1. HfCrN (space group Cmmm): DFT (r2SCAN) net moment 0.56 μB per atom
2. monoclinic Li2MnO3, at 12 GPa: DFT (r2SCAN) net moment 0.00 μB per atom
3. lithium iron phosphate (space group Fdd2), FM: HSEsol net moment 0.57 μB per atom [measured: LiFePO4 (orthorhombic olivine, Pnma): saturation moment per atom = 0.6286 μB (single crystal, in a saturating field, 5 K, pulsed-field magnetization)]
4. CaCu5-type lanthanum pentanickel, at 16 GPa: DFT (PBEsol) (remark: doubtful) net moment 0.16 μB per atom
5. CoPtPdAg (space group Pmmm): DFT (PBE) net moment 0.68 μB per atom
6. RhCo3 (space group P-6m2): r2SCAN+rVV10 net moment 0.00 μB per atom
7. CeHgSn (space group P6_3mc): PBE+D3 net moment 0.34 μB per atom
8. Fe2Ni (space group Fmmm): DFT (PBE) net moment 1.88 μB per atom